Simulation summary

We ran GGA-PBEsol on W4Mo3 (space group Fmmm) (+1% biaxial strain in the (001) plane) and found that its V/N is 15.7 Å³ per atom.
When KCoO2 (space group Cmme) (+3% biaxial strain in the (001) plane) is calculated with DFT-LDA, the V/N is 13.6 Å³ per atom. In the lab, unstrained KCoO2 (P4/nmm) shows a volume of 14.36 Å³/atom (diffraction).
When bct C (space group I4/mmm) is calculated with PET-OMAD-S (machine-learned potential), the V/N is 5.9 Å³ per atom. As measured, C (Fd-3m) has a volume of 5.67 Å³/atom (283 K, diffraction).
We ran GGA-PBE on HfVMo2 (space group P2/m) and found that its V/N is 16.5 Å³ per atom.
We ran GGA-PBEsol on Au (space group Fm-3m) and found that its V/N is 17.0 Å³ per atom. When it is measured, the volume is 16.96 Å³/atom (diffraction).
We ran GGA-PBEsol on GaInPSb (space group R3m) and found that its V/N is 26.9 Å³ per atom.
We ran GGA-PBEsol on Hg2STe (space group P3m1) (-1% axial strain in the [0001] direction) and found that its V/N is 29.8 Å³ per atom.
We ran GGA-PBEsol on In2TeS (space group Fmmm) (under biaxial strain of +0.5% in the (001) plane) and found that its V/N is 28.2 Å³ per atom.
When La2AsN (space group P4/mmm) is calculated with GGA-PBE, the V/N is 24.7 Å³ per atom.
When Ca2SeSO2 (space group R3m) is calculated with GGA-PBEsol, the V/N is 18.6 Å³ per atom.
We ran r2SCAN+D3(BJ) on Ga4SeS3 (space group P3m1) and found that its V/N is 22.3 Å³ per atom.
We ran r2SCAN+rVV10 on HfNb4C5 (space group R-3m) and found that its V/N is 11.4 Å³ per atom.
We ran GGA-PBE on fluorite TiO2 (space group Fm-3m) and found that its V/N is 9.4 Å³ per atom. When TiO2 (P42/mnm) is measured, the volume is 10.41 Å³/atom (diffraction).
When RbKSe3 (space group Cmc2_1) is calculated with MACE-MPA-0 (machine-learned potential), the V/N is 34.8 Å³ per atom.
We ran RPBE on SnMoO4F2 (space group Pmmm) and found that its V/N is 16.1 Å³ per atom.
We ran GGA-PBEsol on H4NF (space group P6_3mc) and found that its V/N is 9.8 Å³ per atom. Measurements on it find a volume of 10.17 Å³/atom (diffraction).